We ran PW91 on Ti₄Fe₂O in C2/m (+1.5% biaxial strain in the (001) plane) (remark: doubtful) and found that its DOS near E_F (about ±0.2 eV) is 0.953 states/eV per atom.
We ran LDA (VWN) on full-Heusler MnPd₂Sb and found that its DOS near E_F (about ±0.2 eV) is 0.456 states/eV per atom, its Fermi-surface average of v_F is 5.194 10⁵ m/s, its degree of spin polarisation around E_F is -17.23 % and its largest local magnetic moment (spin contribution) is 3.887 μB. Measurements on it find an ordered moment of 4.4 μB (for Mn, magnetic and neutron diffraction study).
When PdPtNi₂Si₄ in Pm is calculated with SCAN, the DOS near E_F (about ±0.2 eV) is 0.252 states/eV per atom.
We ran DFT-PBE on HfTaNb₂N₄ in C2/m (-2% uniaxial strain along [100]) and found that its DOS near E_F (about ±0.2 eV) is 0.327 states/eV per atom, its E(ε) − E(0) is 4.115 meV/atom and its uniaxial tensile stress (negative in compression) is -5.749 GPa.